[r2SCAN] B8 AlP: shear modulus = 57 GPa, Young's modulus = 146 GPa
[r2SCAN] corundum-type Mg4Nb2O9: depth of the self-trapped hole's level = 2.15 eV, hole self-trapping energy = 0.814 eV
[r²SCAN+U+rVV10] AgVP2Se6 (P1, No. 1): volume = 23.6 Å³ per atom; vs experiment: AgVP2Se6 (C2): volume 23.35 Å³/atom (diffraction)
[r2SCAN] TiCo5 (Cmmm, No. 65): elongation of the equilibrium shape = 1, flatness of the equilibrium shape = 1.052, share of the equilibrium shape on its main form of face = 37 %, mean surface energy of the equilibrium shape = 2.50 J/m², formation energy of a 5 nm particle = 0.126 eV per atom, sphericity of the equilibrium shape = 0.96
[RPBE] Ba2Pd10H (Cmm2) (remark: +0.57 eV and +0.21 eV on other faces): adsorption energy of O by RPBE = 0.22 eV
[r2SCAN] MgIr2B2(111) slab (Fddd, No. 70), slab: large: adsorption energy of OH by r2SCAN = -1.04 eV, adsorption energy of OOH by r2SCAN = 2.39 eV, adsorption energy of OH less that of OOH by r2SCAN = -3.426 eV
[r2SCAN] Zr2CoGe2(20-1) slab (C2/m, No. 12): surface energy = 1.57 J/m²
[r2SCAN] W3Ge4 (I4/mmm, No. 139): bulk modulus = 208 GPa
[r2SCAN] GdHf2N3 (P-3m1, No. 164): elongation of the equilibrium shape = 1, flatness of the equilibrium shape = 1.04, share of the equilibrium shape on its main form of face = 83 %, mean surface energy of the equilibrium shape = 1.562 J/m², formation energy of a 5 nm particle = -1.721 eV per atom, sphericity of the equilibrium shape = 0.84
[HSE06] Cu2GeO3 (Cc, No. 9): calculated least direct gap = 1.76 eV, density = 5.32 g/cm³, energy above competing phases = 139 meV/atom
[r²SCAN+rVV10] Ti3V2Ge3 (P6_3/mcm, No. 193): shear modulus = 92 GPa, Young's modulus = 229 GPa
[r²SCAN+rVV10] AgBiBr4 (P2/c, No. 13): density = 5.69 g/cm³, energy above competing phases = 13 meV/atom, cohesive energy = 2.61 eV/atom
[HSE06] Ag2ZnGeTe3S (Cm, No. 8): calculated least direct gap = 0.51 eV, calculated band gap with spin-orbit coupling = 0.41 eV
[the study of a defect (r²SCAN+rVV10, against HSE06's band edges, with one trapped carrier's self-interaction removed)] Sb16Se21S3 (P-1), Ag on Sb's site: defect's formation energy in mid-gap, under the growth that favours it = 0.49 eV
[r²SCAN+rVV10] LaIr2Ge2 (P4/nmm), (201) surface: work function = 3.68 eV
[r²SCAN+rVV10] AgCu2AsTe4(211) slab (I-42m, No. 121): surface energy = 0.43 J/m²